Calculated properties

We ran HSEsol on chernovite-(Y) (yttrium arsenate) and found that its volume per atom is 12.8 Å³ per atom. When YAsO4 (I41/amd) is measured, the volume is 12.40 Å³/atom (diffraction).

When indium niobate (InNbO4) [P2/c] is calculated with r²SCAN, the volume per atom is 12.1 Å³ per atom. Experimentally, InNbO4 (P2/c) has a volume of 11.96 Å³/atom (diffraction).

We ran vdW-DF-cx on C15 ZrCo2 [Fd-3m] and found that its volume per atom is 13.2 Å³ per atom. Experimentally, it has a volume of 13.89 Å³/atom (diffraction).

When cubic Laves phase HfZn2 is calculated with BEEF-vdW, the volume per atom is 16.7 Å³ per atom. Experimentally, it has a volume of 16.34 Å³/atom (diffraction).